Computed values

* VPt in P4/mmm, +4.5% biaxial strain in the (100) plane: vdW-DF2 volume 16.6 Å3/atom [lab value: unstrained VPt (P4/mmm): volume = 14.08 Å³/atom (diffraction)]
* Ta2NbB6 in P6/mmm: DFT (PBEsol) formation energy -0.74 eV atom⁻¹